Relaxed structures from a DFT study of B on Si's site in ZrSiO4 (I41/amd)

They can include metastable forms and reference structures, such as a clean host or a free molecule. Learned potentials proposed many of the starting structures, and made any amorphous part.

A periodic cell (BO64Si15Zr16, charge +3), relaxed in HSE06 with forces of up to 0.24 eV/Å left:
96
Lattice="6.6226 -6.6226 5.988 6.6226 6.6226 5.988 -6.6226 -6.6226 5.988" pbc="T T T"
O -1.217 -1.674 2.66
O 1.214 -1.666 2.66
Si -0.003 -1.652 3.739
Zr 3.33 1.652 3.714
O 3.316 -2.878 4.165
O 3.3 -0.439 4.161
O 0.001 -2.861 4.823
O -0.008 -0.414 4.792
Zr 0.002 -4.965 5.24
Si 3.311 -1.657 5.24
O 2.089 1.653 5.612
O -4.543 -4.97 5.68
O -2.101 -4.967 5.658
O 2.106 -4.966 5.657
O 4.551 -4.977 5.687
O 4.523 1.65 5.652
O 2.09 -1.652 6.315
O 4.529 -1.667 6.319
Si -3.312 -4.966 6.738
Si 3.314 -4.971 6.741
Zr 0 -1.654 6.742
Si 3.297 1.654 6.717
Zr 6.621 -1.639 6.766
Zr 6.617 4.947 6.768
O 0.002 -6.187 7.164
O 0.002 -3.747 7.164
O 6.622 0.44 7.154
O 6.623 2.869 7.151
O 6.63 -6.101 7.301
O 6.624 -3.834 7.295
O -3.298 -6.182 7.819
O 3.294 -6.185 7.821
O -3.299 -3.751 7.818
O 3.302 -3.754 7.82
O 3.293 0.439 7.796
O 3.295 2.871 7.793
Zr -3.308 -8.279 8.237
Zr 3.307 -8.283 8.235
Si 0.001 -4.968 8.234
B 6.627 -4.96 8.226
Zr 3.312 -1.654 8.232
Si 6.623 1.656 8.233
O -1.216 -8.296 8.672
O 1.216 -8.296 8.673
O -1.214 -1.64 8.674
O 1.218 -1.643 8.676
O 5.408 -1.645 8.651
O 7.84 -1.644 8.652
O 5.494 -4.958 9.158
O 7.753 -4.964 9.163
O -1.214 -4.968 9.314
O 1.214 -4.967 9.316
O 5.404 1.658 9.304
O 7.843 1.658 9.303
Zr 3.291 -4.974 9.7
Si 6.624 -1.659 9.731
Zr 3.31 1.658 9.722
Zr 9.937 1.656 9.725
Si -0.001 -8.292 9.75
Si 0 -1.643 9.753
O 3.31 -0.439 10.15
O 3.308 -9.499 10.153
O 3.323 -7.061 10.15
O 3.325 -2.879 10.154
O 9.924 -2.877 10.152
O 9.937 -0.438 10.151
O -0.003 -7.067 10.816
O -0.004 -2.868 10.817
O 6.622 -2.889 10.79
O 6.624 -0.446 10.81
O -0.001 -9.5 10.856
O -0.002 -0.433 10.854
Si 3.312 -8.28 11.229
Zr -0.002 -4.971 11.229
Zr 6.626 -4.964 11.201
Si 3.312 -1.656 11.227
Si 9.933 -1.656 11.227
Zr 0.003 -11.586 11.261
O 2.101 -4.973 11.64
O 4.536 -4.97 11.6
O 2.092 -8.289 12.305
O 4.531 -8.275 12.304
O 4.529 -1.657 12.306
O 8.714 -1.659 12.303
O 2.09 -1.643 12.302
O 11.152 -1.645 12.305
Si 3.327 -4.968 12.703
Zr 6.625 -1.658 12.735
O 6.626 -6.18 13.142
O 6.625 -3.756 13.138
O 3.33 -6.182 13.783
O 3.326 -3.75 13.78
Zr 3.312 -8.278 14.222
Si 6.624 -4.966 14.223
O 5.41 -4.963 15.305
O 7.835 -4.964 15.307

A periodic cell (BO64Si15Zr16, charge +3, net moment 4 μB), relaxed in HSE06 with forces of up to 0.20 eV/Å left:
96
Lattice="6.6226 -6.6226 5.988 6.6226 6.6226 5.988 -6.6226 -6.6226 5.988" pbc="T T T"
O -1.215 -1.656 2.642
O 1.21 -1.641 2.639
Si -0.003 -1.628 3.723
Zr 3.421 1.647 3.744
O 3.316 -2.883 4.164
O 3.3 -0.441 4.162
O -0.002 -0.325 4.704
O 0.004 -2.816 4.83
Zr 0.004 -4.962 5.238
Si 3.308 -1.661 5.24
O 2.097 1.655 5.606
O -4.604 -4.977 5.737
O -2.126 -4.962 5.656
O 2.145 -4.963 5.652
O 4.537 1.651 5.653
O 4.632 -4.973 5.766
O 2.085 -1.652 6.316
O 4.528 -1.67 6.319
Si -3.326 -4.976 6.747
Zr 6.617 -1.545 6.737
Si 3.302 1.653 6.716
Zr 6.619 4.857 6.737
Si 3.335 -4.973 6.755
Zr 0.001 -1.671 6.759
O 0.005 -6.176 7.142
O 0.004 -3.751 7.145
O 6.625 0.455 7.165
O 6.625 2.858 7.157
O 6.622 -6.128 7.345
O 6.624 -3.798 7.359
O -3.306 -6.183 7.833
O 3.307 -6.184 7.837
O -3.336 -3.764 7.835
O 3.33 -3.761 7.841
O 3.304 0.444 7.8
O 3.303 2.862 7.799
Zr -3.292 -8.296 8.232
Zr 3.293 -8.298 8.234
Si 0.004 -4.966 8.214
B 6.627 -4.958 8.229
Zr 3.296 -1.638 8.236
Si 6.624 1.66 8.253
O 5.41 -1.66 8.636
O 7.828 -1.681 8.634
O -1.209 -8.286 8.668
O 1.208 -8.287 8.668
O -1.211 -1.651 8.667
O 1.209 -1.65 8.667
O 5.459 -4.966 9.116
O 7.793 -4.963 9.103
O -1.199 -4.965 9.305
O 1.201 -4.965 9.31
O 5.413 1.662 9.324
O 7.837 1.661 9.322
Zr 3.203 -4.975 9.732
Si 6.617 -1.671 9.724
Zr 3.332 1.654 9.711
Zr 9.917 1.655 9.709
Si -0.001 -8.289 9.752
Si -0.001 -1.649 9.751
O 9.924 -2.877 10.146
O 3.309 -0.435 10.15
O 3.305 -9.506 10.152
O 3.321 -7.063 10.153
O 3.32 -2.877 10.15
O 9.936 -0.434 10.15
O 6.616 -2.944 10.738
O -0.002 -7.054 10.815
O -0.002 -2.882 10.812
O 6.626 -0.468 10.811
O 0 -9.493 10.864
O 0 -0.444 10.858
Zr 0.013 -11.591 11.126
Si 3.311 -8.286 11.229
Zr 0.001 -4.966 11.23
Si 3.314 -1.656 11.228
Si 9.928 -1.657 11.227
Zr 6.622 -4.949 11.33
O 2.085 -4.972 11.643
O 4.524 -4.968 11.598
O 2.092 -8.292 12.31
O 4.535 -8.277 12.305
O 4.534 -1.66 12.306
O 8.708 -1.663 12.304
O 2.092 -1.648 12.304
O 11.151 -1.648 12.303
Si 3.318 -4.97 12.705
Zr 6.622 -1.636 12.744
O 6.619 -6.18 13.141
O 6.62 -3.756 13.149
O 3.317 -6.18 13.789
O 3.319 -3.76 13.788
Zr 3.328 -8.262 14.222
Si 6.621 -4.971 14.224
O 5.409 -4.974 15.304
O 7.836 -4.973 15.298

A periodic cell (BO64Si15Zr16, charge +2, net moment 1 μB), relaxed in DD-RSH-CAM with forces of up to 0.38 eV/Å left:
96
Lattice="6.6226 -6.6226 5.988 6.6226 6.6226 5.988 -6.6226 -6.6226 5.988" pbc="T T T"
O -1.194 -1.603 2.618
O 1.181 -1.608 2.621
Si -0.007 -1.624 3.73
Zr 3.318 1.655 3.739
O 3.297 -2.863 4.155
O 3.302 -0.442 4.161
O 0.001 -2.84 4.797
O -0.042 -0.406 4.792
Zr 0.008 -4.967 5.238
Si 3.304 -1.655 5.236
O -4.537 -4.966 5.629
O -2.111 -4.967 5.663
O 2.126 -4.967 5.664
O 4.563 -4.966 5.656
O 2.124 1.655 5.694
O 4.538 1.655 5.66
O 4.525 -1.656 6.306
O 2.097 -1.649 6.319
Si -3.337 -4.967 6.728
Si 3.347 -4.967 6.733
Zr -0.011 -1.67 6.735
Zr 6.617 -1.508 6.73
Zr 6.617 4.815 6.73
Si 3.341 1.655 6.753
O -0.008 -6.176 7.143
O -0.008 -3.758 7.143
O 6.617 0.465 7.153
O 6.617 2.844 7.153
O 6.688 -5.693 7.296
O 6.69 -4.217 7.309
O -3.343 -6.172 7.811
O 3.332 -6.165 7.829
O -3.342 -3.763 7.811
O 3.332 -3.769 7.829
O 3.342 0.447 7.826
O 3.342 2.864 7.826
Zr -3.31 -8.278 8.231
Zr 3.297 -8.281 8.231
Si -0.031 -4.967 8.21
Zr 3.297 -1.653 8.232
Si 6.627 1.654 8.255
B 6.784 -4.96 8.548
O 5.428 -1.708 8.608
O 7.804 -1.704 8.61
O -1.21 -8.297 8.667
O 1.202 -8.291 8.671
O -1.21 -1.637 8.668
O 1.202 -1.644 8.672
O -1.223 -4.967 9.298
O 1.172 -4.967 9.3
O 5.522 -4.966 9.263
O 5.427 1.655 9.321
O 7.837 1.655 9.309
O 7.807 -4.968 9.403
Si -0.006 -8.292 9.744
Zr 3.183 -4.967 9.735
Si 6.615 -1.687 9.718
Si -0.006 -1.643 9.745
Zr 3.338 1.656 9.741
Zr 9.921 1.656 9.725
O 3.321 -9.476 10.146
O 3.312 -7.056 10.149
O 3.312 -2.878 10.149
O 9.925 -2.869 10.149
O 3.321 -0.458 10.146
O 9.92 -0.449 10.144
O -0.009 -7.057 10.801
O -0.009 -2.878 10.801
O 6.581 -2.905 10.781
O 6.624 -0.471 10.786
O -0.002 -9.479 10.872
O -0.002 -0.456 10.874
Zr 0.01 -11.589 11.085
Si 3.307 -8.271 11.226
Zr -0.028 -4.968 11.192
Si 3.307 -1.663 11.227
Si 9.927 -1.657 11.224
Zr 6.677 -4.967 11.325
O 2.075 -4.967 11.645
O 4.508 -4.967 11.608
O 2.083 -8.268 12.291
O 4.511 -8.278 12.311
O 2.083 -1.667 12.292
O 4.511 -1.656 12.311
O 8.72 -1.663 12.308
O 11.148 -1.656 12.294
Si 3.314 -4.967 12.707
Zr 6.611 -1.641 12.723
O 6.629 -6.179 13.145
O 6.629 -3.755 13.145
O 3.307 -6.174 13.789
O 3.307 -3.761 13.789
Zr 3.313 -8.279 14.219
Si 6.626 -4.967 14.202
O 5.428 -4.968 15.284
O 7.827 -4.968 15.281

A periodic cell (BO64Si15Zr16, charge +1), relaxed in DD-RSH-CAM with forces of up to 0.21 eV/Å left:
96
Lattice="6.6226 -6.6226 5.988 6.6226 6.6226 5.988 -6.6226 -6.6226 5.988" pbc="T T T"
O -1.188 -1.622 2.627
O 1.189 -1.622 2.628
Si 0 -1.643 3.737
Zr 3.274 1.656 3.737
O 3.3 -2.861 4.159
O 3.302 -0.446 4.158
O 0 -2.871 4.792
O 0 -0.464 4.836
Zr 0 -4.967 5.242
Si 3.312 -1.653 5.238
O -4.535 -4.964 5.631
O 4.536 -4.963 5.631
O -2.118 -4.967 5.66
O 2.118 -4.967 5.659
O 2.119 1.655 5.665
O 4.54 1.656 5.65
O 2.111 -1.662 6.325
O 4.535 -1.649 6.304
Si -3.34 -4.966 6.728
Si 3.34 -4.966 6.728
Zr 0 -1.657 6.73
Zr 6.623 -1.523 6.736
Si 3.332 1.656 6.731
Zr 6.623 4.832 6.737
O 0 -6.178 7.144
O 0.001 -3.757 7.144
O 6.623 0.46 7.15
O 6.623 2.85 7.149
O 6.622 -5.701 7.265
O 6.625 -4.224 7.297
O -3.345 -6.173 7.81
O 3.346 -6.172 7.81
O -3.344 -3.761 7.81
O 3.344 -3.761 7.81
O 3.332 0.447 7.81
O 3.332 2.865 7.81
Zr -3.304 -8.278 8.233
Zr 3.305 -8.278 8.234
Si 0 -4.968 8.217
Zr 3.304 -1.655 8.233
Si 6.623 1.655 8.247
B 6.623 -4.951 8.605
O 5.434 -1.691 8.616
O 7.811 -1.692 8.616
O -1.208 -8.299 8.673
O 1.209 -8.299 8.673
O -1.208 -1.637 8.673
O 1.208 -1.637 8.673
O -1.21 -4.967 9.294
O 1.211 -4.967 9.294
O 5.414 1.656 9.304
O 7.832 1.655 9.304
O 5.485 -4.965 9.372
O 7.761 -4.967 9.372
Si 0 -8.3 9.743
Zr 3.35 -4.967 9.725
Si 6.623 -1.668 9.726
Si 0 -1.636 9.744
Zr 3.324 1.656 9.723
Zr 9.922 1.656 9.723
O 3.323 -9.483 10.147
O 3.322 -7.069 10.146
O 3.322 -2.865 10.146
O 9.924 -2.864 10.146
O 9.924 -0.45 10.148
O 3.323 -0.45 10.148
O 0 -7.067 10.801
O 0 -2.87 10.801
O 6.623 -2.848 10.824
O 6.623 -0.441 10.78
O 0 -9.478 10.877
O 0 -0.457 10.876
Zr 0 -11.591 11.119
Si 3.312 -8.276 11.225
Zr 0 -4.968 11.166
Zr 6.623 -4.968 11.249
Si 3.311 -1.657 11.226
Si 9.935 -1.658 11.226
O 2.083 -4.967 11.638
O 4.505 -4.967 11.653
O 2.088 -8.272 12.291
O 4.512 -8.285 12.313
O 2.088 -1.662 12.292
O 11.158 -1.662 12.292
O 4.512 -1.648 12.313
O 8.734 -1.648 12.314
Si 3.291 -4.967 12.719
Zr 6.623 -1.656 12.719
O 6.623 -6.183 13.141
O 6.623 -3.752 13.142
O 3.291 -6.176 13.798
O 3.291 -3.758 13.798
Zr 3.319 -8.278 14.22
Si 6.623 -4.968 14.194
O 5.422 -4.969 15.281
O 7.824 -4.969 15.281

A periodic cell (BO64Si15Zr16, charge -1), relaxed in DD-RSH-CAM with forces of up to 0.13 eV/Å left:
96
Lattice="6.6226 -6.6226 5.988 6.6226 6.6226 5.988 -6.6226 -6.6226 5.988" pbc="T T T"
O -1.211 -1.664 2.67
O 1.211 -1.664 2.67
Si 0 -1.663 3.743
Zr 3.238 1.656 3.707
O 3.308 -2.868 4.162
O 3.297 -0.454 4.159
O 0 -2.871 4.817
O 0 -0.463 4.819
Zr 0.001 -4.968 5.24
Si 3.309 -1.659 5.239
O 2.089 1.655 5.617
O -4.504 -4.967 5.66
O -2.096 -4.968 5.662
O 2.097 -4.968 5.662
O 4.505 -4.967 5.66
O 4.508 1.655 5.651
O 2.1 -1.659 6.317
O 4.513 -1.671 6.321
Si -3.304 -4.968 6.737
Si 3.305 -4.967 6.737
Zr 0.001 -1.632 6.75
Si 3.296 1.655 6.71
Zr 6.623 -1.728 6.773
Zr 6.623 5.042 6.772
O 0 -6.18 7.166
O 6.623 -6.11 7.247
O 0 -3.755 7.165
O 6.623 0.439 7.157
O 6.623 2.87 7.157
O 6.623 -3.83 7.254
O -3.304 -6.178 7.81
O 3.304 -6.178 7.81
O -3.304 -3.756 7.809
O 3.304 -3.756 7.809
O 3.293 0.446 7.792
O 3.293 2.864 7.792
Zr -3.305 -8.284 8.234
Zr 3.306 -8.284 8.233
Si 0 -4.968 8.244
B 6.624 -4.962 8.233
Zr 3.306 -1.651 8.233
Si 6.623 1.655 8.224
O -1.208 -8.298 8.676
O 1.209 -8.298 8.677
O -1.208 -1.639 8.675
O 1.21 -1.638 8.676
O 5.412 -1.649 8.658
O 7.834 -1.648 8.658
O 5.482 -4.966 9.218
O 7.763 -4.966 9.217
O -1.215 -4.967 9.31
O 1.216 -4.968 9.311
O 5.41 1.655 9.303
O 7.835 1.655 9.303
Zr 3.386 -4.967 9.694
Si 6.623 -1.649 9.731
Zr 3.287 1.655 9.718
Zr 9.958 1.655 9.719
Si 0 -8.295 9.758
Si 0 -1.642 9.757
O 3.327 -7.077 10.147
O 3.327 -2.857 10.147
O 9.919 -2.858 10.147
O 3.315 -9.49 10.15
O 3.315 -0.445 10.15
O 9.931 -0.445 10.15
O 0 -7.083 10.818
O 0 -2.853 10.817
O 6.623 -2.849 10.808
O 0 -0.434 10.849
O 6.623 -0.441 10.805
O 0 -9.501 10.852
Zr 6.623 -4.967 11.08
Si 3.315 -8.282 11.228
Zr 0 -4.967 11.227
Si 3.315 -1.653 11.228
Si 9.931 -1.653 11.228
Zr 0 -11.592 11.376
O 2.116 -4.968 11.638
O 4.534 -4.967 11.605
O 2.11 -8.293 12.309
O 4.523 -8.282 12.306
O 4.523 -1.652 12.306
O 8.723 -1.652 12.306
O 2.11 -1.641 12.309
O 11.136 -1.641 12.308
Si 3.327 -4.968 12.698
Zr 6.623 -1.68 12.737
O 6.623 -6.186 13.151
O 6.623 -3.749 13.151
O 3.33 -6.176 13.78
O 3.33 -3.759 13.78
Zr 3.318 -8.273 14.223
Si 6.623 -4.968 14.222
O 5.404 -4.967 15.293
O 7.841 -4.967 15.293

A periodic cell (BO64Si15Zr16, net moment 1 μB), relaxed in DD-RSH-CAM with forces of up to 0.50 eV/Å left:
96
Lattice="6.6226 -6.6226 5.988 6.6226 6.6226 5.988 -6.6226 -6.6226 5.988" pbc="T T T"
O -1.204 -1.69 2.646
O 1.205 -1.69 2.645
Si 0.001 -1.661 3.731
Zr 3.259 1.663 3.712
O 3.318 -2.874 4.163
O 3.291 -0.456 4.153
O 0 -2.866 4.811
O 0 -0.447 4.793
Zr 0.001 -4.962 5.246
Si 3.31 -1.66 5.237
O -2.12 -4.966 5.65
O 4.516 1.648 5.646
O 2.096 1.655 5.619
O -4.548 -4.996 5.686
O 2.122 -4.966 5.651
O 4.549 -4.996 5.687
O 2.1 -1.657 6.314
O 4.518 -1.667 6.316
Si -3.319 -4.969 6.736
Si 3.32 -4.969 6.737
Zr 0.002 -1.634 6.743
Si 3.302 1.652 6.71
Zr 6.622 4.858 6.741
Zr 6.622 -1.72 6.776
O 6.624 2.827 7.148
O 0 -6.17 7.152
O 0 -3.75 7.158
O 6.624 0.412 7.155
O 6.623 -3.806 7.251
O 6.624 -6.097 7.387
O -3.328 -6.178 7.813
O 3.329 -6.178 7.813
O -3.3 -3.756 7.806
O 3.301 -3.756 7.806
O 3.294 0.448 7.796
O 3.303 2.86 7.793
Zr -3.301 -8.288 8.233
Zr 3.302 -8.288 8.231
Si 0.001 -4.962 8.233
Zr 3.306 -1.654 8.23
Si 6.623 1.613 8.231
B 6.624 -4.799 8.327
O -1.208 -8.29 8.661
O 1.209 -8.29 8.662
O -1.206 -1.628 8.677
O 1.208 -1.628 8.678
O 5.412 -1.643 8.661
O 7.834 -1.644 8.661
O 5.487 -4.887 9.229
O 7.76 -4.887 9.228
O -1.213 -4.975 9.305
O 1.214 -4.975 9.306
O 5.412 1.644 9.3
O 7.835 1.644 9.3
Si 0 -8.29 9.735
Zr 3.365 -4.959 9.698
Si 6.623 -1.641 9.734
Zr 3.305 1.651 9.712
Zr 9.942 1.651 9.714
Si 0 -1.629 9.759
O 3.333 -7.079 10.141
O 3.315 -2.858 10.145
O 9.932 -2.859 10.145
O 3.306 -9.496 10.152
O 3.309 -0.442 10.15
O 9.938 -0.442 10.15
O 0.001 -9.502 10.822
O 0.001 -7.087 10.805
O 0.001 -2.865 10.814
O 6.623 -2.836 10.817
O 6.623 -0.431 10.807
O 0.001 -0.444 10.88
Zr 6.624 -4.954 11.13
Si 3.314 -8.282 11.226
Zr 0 -5.01 11.203
Si 3.309 -1.654 11.225
Si 9.938 -1.654 11.224
Zr -0.001 -11.548 11.254
O 2.108 -4.974 11.633
O 4.528 -4.968 11.607
O 2.107 -8.289 12.305
O 4.524 -8.28 12.303
O 2.096 -1.655 12.302
O 11.15 -1.655 12.301
O 4.513 -1.648 12.305
O 8.733 -1.648 12.304
Si 3.322 -4.97 12.698
Zr 6.624 -1.665 12.723
O 6.623 -6.176 13.142
O 6.623 -3.751 13.141
O 3.329 -6.175 13.784
O 3.321 -3.763 13.781
Zr 3.318 -8.277 14.221
Si 6.623 -4.962 14.211
O 5.417 -4.961 15.3
O 7.83 -4.961 15.301

A periodic cell (BO64Si15Zr16, charge +3), relaxed in DD-RSH-CAM with forces of up to 0.25 eV/Å left:
96
Lattice="6.6226 -6.6226 5.988 6.6226 6.6226 5.988 -6.6226 -6.6226 5.988" pbc="T T T"
O -1.207 -1.627 2.671
O 1.208 -1.625 2.671
Si 0 -1.621 3.75
Zr 3.467 1.654 3.754
O 3.308 -2.861 4.162
O 3.32 -0.433 4.177
O 0.001 -2.838 4.822
O -0.001 -0.409 4.833
Zr 0 -4.967 5.238
Si 3.312 -1.654 5.244
O 2.111 1.655 5.594
O -4.517 -4.972 5.66
O -2.104 -4.969 5.688
O 2.106 -4.967 5.687
O 4.52 -4.969 5.662
O 4.532 1.654 5.669
O 2.103 -1.663 6.321
O 4.522 -1.664 6.321
Zr 6.625 -1.656 6.742
Si 3.295 1.654 6.722
Zr 6.621 4.961 6.744
Si -3.323 -4.967 6.751
Si 3.324 -4.967 6.751
Zr 0.001 -1.671 6.751
O 6.622 -6.109 7.105
O 6.626 -3.829 7.098
O 0.001 -6.174 7.156
O 0.002 -3.759 7.157
O 6.624 0.441 7.178
O 6.624 2.868 7.178
O 3.292 0.447 7.797
O 3.293 2.862 7.796
O -3.346 -6.156 7.858
O 3.346 -6.156 7.858
B 6.622 -4.967 7.851
O -3.347 -3.78 7.859
O 3.348 -3.78 7.859
Zr -3.304 -8.285 8.24
Zr 3.307 -8.286 8.238
Si 0.002 -4.967 8.216
Zr 3.31 -1.652 8.236
Si 6.623 1.655 8.252
O -1.207 -8.254 8.66
O 1.209 -8.254 8.661
O -1.209 -1.679 8.66
O 1.21 -1.679 8.662
O 5.416 -1.688 8.658
O 7.83 -1.688 8.659
O 5.896 -4.958 9.163
O 7.326 -4.962 9.169
O -1.186 -4.967 9.32
O 1.189 -4.968 9.321
O 5.415 1.654 9.326
O 7.831 1.655 9.326
Si 0.001 -8.26 9.74
Zr 3.158 -4.971 9.744
Si 0 -1.674 9.739
Si 6.622 -1.691 9.738
Zr 3.32 1.657 9.735
Zr 9.926 1.655 9.735
O 3.316 -9.483 10.148
O 3.316 -0.453 10.147
O 9.931 -0.453 10.148
O 3.304 -7.057 10.164
O 3.305 -2.88 10.165
O 9.942 -2.879 10.164
O 0.001 -9.47 10.809
O 0 -7.052 10.824
O 0.002 -2.881 10.823
O 6.621 -2.899 10.826
O 0.002 -0.465 10.811
O 6.62 -0.471 10.809
Zr 0.002 -11.587 11.179
Si 3.312 -8.277 11.232
Si 3.312 -1.659 11.232
Si 9.934 -1.659 11.232
Zr 0.001 -4.967 11.289
Zr 6.623 -4.967 11.392
O 4.512 -4.967 11.584
O 2.092 -4.966 11.658
O 2.103 -8.287 12.31
O 4.521 -8.287 12.309
O 2.102 -1.649 12.311
O 4.52 -1.649 12.31
O 8.726 -1.648 12.31
O 11.144 -1.649 12.309
Si 3.327 -4.968 12.713
Zr 6.625 -1.64 12.738
O 6.623 -6.169 13.176
O 6.622 -3.765 13.176
O 3.331 -6.176 13.787
O 3.331 -3.76 13.786
Zr 3.314 -8.275 14.225
Si 6.623 -4.967 14.26
O 5.406 -4.968 15.311
O 7.84 -4.969 15.311

A periodic cell (BO64Si15Zr16, charge +3), relaxed in DD-RSH-CAM with forces of up to 0.50 eV/Å left:
96
Lattice="6.6226 -6.6226 5.988 6.6226 6.6226 5.988 -6.6226 -6.6226 5.988" pbc="T T T"
O -1.2 -1.613 2.682
O 1.201 -1.613 2.682
Si 0 -1.618 3.772
Zr 3.498 1.66 3.752
O 3.315 -2.846 4.158
O 3.321 -0.423 4.18
O 0 -2.835 4.836
O 0 -0.386 4.833
Si 3.318 -1.646 5.248
Zr 0.001 -4.984 5.251
O -4.525 -4.955 5.649
O 4.526 -4.955 5.65
O 2.111 1.656 5.603
O -2.107 -4.967 5.7
O 2.108 -4.967 5.699
O 4.537 1.659 5.68
O 2.106 -1.654 6.323
O 4.53 -1.652 6.327
Zr 0.001 -1.689 6.71
Si 3.3 1.661 6.734
Si -3.339 -4.963 6.75
Si 3.34 -4.963 6.75
Zr 6.623 -1.627 6.765
Zr 6.624 4.907 6.834
O 6.624 -6.116 6.996
O 6.625 -3.802 7.08
O 0.001 -6.184 7.154
O 0.001 -3.76 7.158
O 6.623 0.442 7.195
O 6.623 2.857 7.21
B 6.624 -4.986 7.686
O 3.289 0.456 7.81
O 3.306 2.872 7.804
O 3.375 -6.15 7.864
O -3.375 -6.15 7.864
O -3.373 -3.779 7.867
O 3.373 -3.779 7.867
Zr -3.299 -8.278 8.248
Zr 3.299 -8.278 8.248
Si 0.001 -4.976 8.207
Zr 3.341 -1.646 8.236
Si 6.623 1.642 8.28
O -1.206 -8.23 8.652
O 1.207 -8.23 8.652
O -1.223 -1.741 8.651
O 1.224 -1.742 8.651
O 5.423 -1.701 8.667
O 7.823 -1.701 8.667
O 5.961 -5.01 9.113
O 7.266 -5.01 9.117
O -1.178 -4.962 9.317
O 1.179 -4.962 9.317
O 5.417 1.644 9.35
O 7.829 1.644 9.35
Si 0 -8.214 9.724
Zr 3.126 -4.963 9.741
Si 0.001 -1.852 9.651
Si 6.623 -1.708 9.755
Zr 3.332 1.662 9.754
Zr 9.914 1.662 9.754
O 3.309 -9.469 10.146
O 3.302 -0.454 10.141
O 9.945 -0.454 10.141
O 3.303 -7.045 10.168
O 3.304 -2.884 10.173
O 9.943 -2.884 10.173
O 0 -0.472 10.669
O 0 -9.423 10.799
O 0.001 -7.029 10.823
O 0 -2.904 10.843
O 6.623 -2.947 10.813
O 6.623 -0.498 10.833
Zr 0.001 -11.431 11.154
Si 3.306 -8.269 11.236
Si 3.298 -1.654 11.231
Si 9.948 -1.654 11.232
Zr 0.001 -4.995 11.306
Zr 6.623 -4.968 11.473
O 4.513 -4.966 11.593
O 2.087 -4.964 11.668
O 2.094 -8.275 12.315
O 4.517 -8.277 12.311
O 4.495 -1.652 12.323
O 8.751 -1.653 12.323
O 2.051 -1.616 12.275
O 11.195 -1.616 12.276
Si 3.323 -4.962 12.723
Zr 6.623 -1.634 12.733
O 6.623 -6.181 13.212
O 6.623 -3.776 13.205
O 3.334 -6.167 13.799
O 3.317 -3.75 13.793
Zr 3.283 -8.268 14.224
Si 6.623 -4.977 14.288
O 5.412 -4.961 15.334
O 7.834 -4.961 15.334

A periodic cell (BO64Si15Zr16, charge +3), relaxed in HSE06 with forces of up to 0.43 eV/Å left:
96
Lattice="6.6226 -6.6226 5.988 6.6226 6.6226 5.988 -6.6226 -6.6226 5.988" pbc="T T T"
O -1.209 -1.612 2.674
O 1.21 -1.612 2.674
Zr 3.475 1.66 3.748
Si 0 -1.624 3.763
O 3.314 -2.856 4.158
O 3.312 -0.417 4.178
O 0 -2.846 4.831
O 0 -0.387 4.832
Si 3.315 -1.647 5.247
Zr 0 -4.978 5.251
O -4.534 -4.962 5.646
O 4.535 -4.962 5.646
O 2.101 1.657 5.593
O -2.1 -4.967 5.7
O 2.102 -4.967 5.699
O 4.54 1.66 5.676
O 2.097 -1.656 6.325
O 4.535 -1.656 6.326
Si -3.342 -4.964 6.748
Si 3.343 -4.964 6.748
Zr 0.001 -1.691 6.714
Si 3.295 1.662 6.728
Zr 6.623 -1.635 6.756
Zr 6.623 4.922 6.811
O 6.624 -6.128 7.027
O 6.625 -3.798 7.103
O 0.001 -6.185 7.158
O 0.001 -3.751 7.162
O 6.623 0.435 7.19
O 6.623 2.866 7.202
B 6.624 -4.987 7.71
O 3.284 0.449 7.805
O 3.302 2.881 7.798
O -3.385 -6.156 7.864
O 3.385 -6.157 7.864
O -3.383 -3.772 7.865
O 3.383 -3.772 7.865
Zr -3.303 -8.278 8.25
Zr 3.303 -8.278 8.25
Si 0.001 -4.972 8.215
Zr 3.342 -1.642 8.234
Si 6.623 1.644 8.274
O -1.215 -8.237 8.655
O 1.216 -8.237 8.655
O -1.229 -1.728 8.663
O 1.23 -1.729 8.663
O 5.417 -1.699 8.664
O 7.829 -1.699 8.664
O 5.95 -5.012 9.145
O 7.278 -5.012 9.148
O -1.19 -4.96 9.321
O 1.191 -4.96 9.322
O 5.41 1.645 9.346
O 7.836 1.644 9.346
Si 0.001 -8.226 9.728
Zr 3.15 -4.962 9.737
Si 0.001 -1.815 9.68
Zr 3.335 1.663 9.747
Zr 9.912 1.663 9.747
Si 6.623 -1.701 9.753
O 3.311 -9.479 10.146
O 3.315 -0.445 10.137
O 9.932 -0.445 10.137
O 3.313 -7.039 10.166
O 3.318 -2.888 10.168
O 9.929 -2.888 10.168
O 0 -0.462 10.698
O 0 -9.444 10.802
O 0 -7.029 10.823
O 0 -2.906 10.849
O 6.623 -2.946 10.814
O 6.623 -0.485 10.831
Zr 0.001 -11.471 11.161
Si 3.309 -8.27 11.235
Si 3.307 -1.651 11.226
Si 9.939 -1.651 11.227
Zr 0 -4.994 11.299
Zr 6.622 -4.971 11.462
O 4.522 -4.966 11.583
O 2.084 -4.963 11.664
O 2.089 -8.278 12.314
O 4.527 -8.279 12.314
O 4.508 -1.65 12.323
O 8.737 -1.65 12.322
O 2.054 -1.611 12.271
O 11.192 -1.612 12.272
Si 3.328 -4.961 12.717
Zr 6.623 -1.631 12.739
O 6.624 -6.198 13.209
O 6.623 -3.765 13.204
O 3.339 -6.174 13.794
O 3.321 -3.741 13.787
Zr 3.282 -8.265 14.222
Si 6.623 -4.981 14.282
O 5.401 -4.967 15.327
O 7.845 -4.966 15.327
